* Sr2AlNbO6 (space group P4/mmm): DFT (LDA) (remark: doubtful) hole conductivity effective mass (directional harmonic mean) 1.216 mₑ
* SrAl4 (space group I4/mmm, No. 139), uniaxial [001] strain of +3%, laterally clamped: PET-MAD-S 1.6 (machine-learned potential) (remark: without LO-TO splitting) highest Γ-point phonon frequency 326 1/cm
* SrSnO3 (strontium stannate) (space group Pm-3m, No. 221), with the lattice vectors of SrTiO3: DFT-r2SCAN frequency of the lowest Γ-point optical mode (negative values denote imaginary frequencies) 139.2 1/cm
* In6PAs4Sb (space group R3): DFT-PBE lattice parameter along the a axis 7.601 Å, lattice parameter c 21.63 Å, D_calc 5.252 g/cm^3, ⟨dNN⟩ 2.657 Å, smallest first-neighbour distance of arsenic 2.677 Å, distance from arsenic to the furthest atom in its first coordination sphere 2.702 Å
* SnSi2Ge3 (space group Cm, No. 8): DFT-PBEsol lattice parameter along the a axis 17.67 Å, unit-cell edge length b 4.044 Å, lattice parameter c 8.110 Å, D_calc 4.627 g/cm^3, ⟨dNN⟩ 2.431 Å, conventional unit cell angle β 103.4 deg
* In2Hf2O5Se2 (space group I4/mmm, No. 139), P = 4 GPa: DFT-r2SCAN lattice parameter along the a axis 3.808 Å, lattice parameter c 25.18 Å, D_calc 7.501 g/cm^3, ⟨dNN⟩ 2.225 Å, mean distance between the indium site and the 4 closest atoms 2.447 Å
* ordered HfS1.5Se0.5, 2D sheet: HSE06@PBE IP 6.53 eV
* CdTiO2S (space group P4/mmm, No. 123): DFT (LDA) cell volume per atom 13.9 Å3/atom
* CaSrSn2O6 (space group P4/mmm), at 8 GPa: DFT-PBEsol (remark: doubtful) hole conductivity effective mass (directional harmonic mean) 0.961 mₑ
* Ge3Sb2S3Te3 (space group Cm, No. 8), +1.5% biaxial strain parallel to (100): DFT-r2SCAN energy difference ΔE with respect to the unstrained lattice 2.204 meV per atom, average in-plane stress (tensile positive) 0.857 GPa
* HfSnO4 (space group Cmmm, No. 65), ε_[100] = -1.2%, uniaxial: optB88-vdW cell volume per atom 12.5 Å3/atom
* GaBN2 (space group R3m, No. 160): DFT (LDA) frequency of the lowest Γ-point optical mode (negative values denote imaginary frequencies) 264.1 1/cm
* ordered Zr0.5Ti0.5N (space group R-3m, No. 166): revTPSS D(E) averaged from about 0.2 eV below to about 0.2 eV above EF 0.381 states/eV per atom, Fermi-surface average of vF 6.998 10⁵ m/s
* Au3Ag (space group Pm-3m, No. 221), with the lattice vectors of Au3Zn: WC (remark: doubtful) D(E) averaged from about 0.2 eV below to about 0.2 eV above EF 0.258 states/eV per atom, Fermi-surface average of vF 10.10 10⁵ m/s
* AlSb (aluminum antimonide) (space group P6_3/mmc, No. 194): rSCAN (remark: doubtful: it includes the strain energy of another functional's geometry) formation enthalpy 0.00 eV atom⁻¹ [measured: AlSb (zincblende, F-43m): formation enthalpy = -50.2 kJ/mol (300 K)]
* GaSc2N3 (space group P3m1, No. 156): DFT-PBEsol cell volume per atom 12.4 Å3/atom
* 2H-molybdenum ditelluride (space group P6_3/mmc, No. 194), +1% biaxial strain parallel to (0001): rev-vdW-DF2 cell volume per atom 25.7 Å3/atom [measured: unstrained MoTe2 (P63/mmc): volume = 24.96 Å³/atom (diffraction)]
* NaAg2 (space group Fd-3m, No. 227): DFT-PBE lattice parameter along the a axis 8.018 Å, D_calc 6.154 g/cm^3, ⟨dNN⟩ 2.998 Å [measured: a = 7.91 Å (MgCu2 type)]
* TiMo3C4 (space group C2/m): PET-OMAD-S (machine-learned potential) (remark: without LO-TO splitting) highest Γ-point phonon frequency 719 1/cm
* ordered In0.75Ga0.25Te0.5Se0.5 (space group C2, No. 5), ε_[001] = -0.8%, uniaxial: DFT-r2SCAN energy difference ΔE with respect to the unstrained lattice 0.313 meV per atom, uniaxial stress (tension positive) -0.386 GPa
* PbIn2O4 (space group Ama2): DFT-r2SCAN cell volume per atom 18.5 Å3/atom
* AlBN2 (space group R3m, No. 160), (0001) in-plane biaxial strain of +2%, no out-of-plane cell relaxation: HSE06@PBE calculated direct band gap 5.382 eV
* FeCo3PtNi3 (space group P-4m2, No. 115), ε_[001] = +0.8%, uniaxial: DFT-PBEsol lattice parameter along the a axis 3.563 Å, lattice parameter c 7.030 Å, D_calc 11.24 g/cm^3, ⟨dNN⟩ 2.475 Å, smallest first-neighbour distance of platinum 2.519 Å, distance from platinum to the furthest atom in its first coordination sphere 2.546 Å
* ZrSSe, sheet, on the lattice of SnSSe: DFT-PBEsol (remark: doubtful) conduction band minimum below the vacuum level 5.21 eV
* Ta2Co (space group I4/mcm): DFT (LDA) D(E) averaged from about 0.2 eV below to about 0.2 eV above EF 0.874 states/eV per atom
* PdAs2S6 (space group C2/m, No. 12): rev-vdW-DF2 mean distance between the arsenic site and the 5 closest atoms 2.521 Å
* 2H-indium arsenide: DFT-r2SCAN frequency of the lowest Γ-point optical mode (negative values denote imaginary frequencies) 41.87 1/cm
* ordered Sc0.75Al0.25N (space group P3m1, No. 156), with the lattice vectors of In3AlN4: DFT-PBE C33 163.3 GPa, C44 54.27 GPa, Poisson's ratio from the Hill-averaged bulk and shear moduli 0.274, polycrystalline longitudinal sound velocity 7.707 km/s, speed of sound (shear waves, polycrystal) 4.303 km/s, Debye temperature from elastic constants 582.5 K
* VNbO4 (space group Pmma, No. 51), ε_[010] = -3%, uniaxial: DFT (LDA) D(E) averaged from about 0.4 eV below to about 0.4 eV above EF 0.465 states/eV per atom, spin polarisation near the Fermi level 40.54 %, maximum local spin moment 1.392 Bohr magnetons
* PbSrHf2O6 (space group Pmm2, No. 25): SevenNet-l3i5+D3(BJ) (machine-learned potential) frequency of the lowest Γ-point optical mode (negative values denote imaginary frequencies) 46.86 1/cm
* rutile tin dioxide (space group P4_2/mnm, No. 136), uniaxial [001] strain of +3%, laterally clamped: DFT-PBE (remark: without LO-TO splitting) highest Γ-point phonon frequency 689 1/cm [measured: unstrained SnO2 (rutile, P42/mnm): highest zone-centre phonon = 782 cm⁻¹ (single crystal, B2g)]
* LuAlZrO5 (space group Amm2), at 6 GPa: DFT-PBEsol average electron effective mass 0.63 mₑ